DFT results

According to DFT-LDA, orthorhombic Cu2CdGeSe2Te2 in Fmm2 has an average DOS within approximately ±0.2 eV of the Fermi level of 0.077 states/eV per atom. According to rSCAN, a free-standing 2D crystal of lead diiodide (PbI2) (strained +1% along both in-plane axes) has an electron effective mass of 0.29 m_e. According to DFT (PBEsol), monoclinic CaVO2 in C2/m has a mean atomic volume of 11 Å³/atom. According to PBEsol+DMFT, tetragonal Nb2Mn in I4/mmm has a largest screened d-shell local moment in the paramagnetic phase of 0.163 μ_B, a largest instantaneous d-shell moment m_inst of 1.906 μ_B and a QP mass enhancement of 1.216. According to r2SCAN meta-GGA, tetragonal LaY3Ag2 in P4/mmm (+3.6% [110] uniaxial strain) has a mean atomic volume of 28 Å³/atom. According to r2SCAN meta-GGA, Mn3Sn in P63/mmc has a net spin moment of 2.8 μB/atom. At the vdW-DF2 level, monoclinic InGaCl6 in C2 shows a mean atomic volume of 27 Å³/atom. According to WC, orthorhombic CoPd2 in Cmcm (parallel spins) has a net spin moment of 0.9 μB/atom. According to optPBE-vdW, tetragonal MnAl2 in P4/mmm has a net spin moment of 0.4 μB/atom. At the r2SCAN meta-GGA level, monoclinic Mg2Cd5S5Se2 in Cm shows an onset of the high-absorption region (α ≥ 10/μm) of 3.285 eV, an optical reflectance for 589 nm light of 18.53 %, a refractive index at 589 nm of 2.500, an extinction coefficient κ (λ = 589 nm) of 0.152, a refractive index at 193 nm of 2.184 and an extinction coefficient κ (λ = 193 nm) of 1.554. According to r2SCAN+D3(BJ), triclinic HfZr2S2Te3Se in P1 (Cm site ordering, fraction of unlike pairs = 44%) has a mean atomic volume of 28 Å³/atom. At the HSE06 hybrid DFT level, orthorhombic Cr2TaNbC4 in Cmmm shows an average DOS within approximately ±0.4 eV of the Fermi level of 0.136 states/eV per atom, a DOS spin polarization near EF of 1.66 % and a largest local spin magnetic moment μ_spin of 2.553 μ_B. According to DFT (PBEsol), orthorhombic NaHCl2 in Pnnm (uniaxial strain ∥ [010]: +4.5%, transverse dimensions constant) has a calculated E_gap of 5.4 eV. At the GFN1-xTB (tight binding) level, rhombohedral Al3BP4 in R3m shows a mean atomic volume of 19 Å³/atom. At the HSE06 hybrid DFT level, triclinic CsIBr6 in P-1 (relaxed from P1) (remark: doubtful: it relaxed to a cell whose proportions differ from the given one's by over 8%) shows a calculated E_gap of 3.0 eV. At the DFT (PBEsol) level, tetragonal manganese selenogallate (MnGa2Se4) in I-4 (-0.5% [001] uniaxial strain) shows a largest local spin magnetic moment μ_spin of 4.061 μ_B, a median optical excitation energy of 4.399 eV, an E(ε) − E(0) of 0.087 meV atom⁻¹ and a σ (uniaxial, tension positive) of -0.164 GPa. When unstrained MnGa2Se4 (I-4) is measured, the ordered moment is 4.8 μB (for Mn, neutron powder diffraction at 4.2 and 3 K).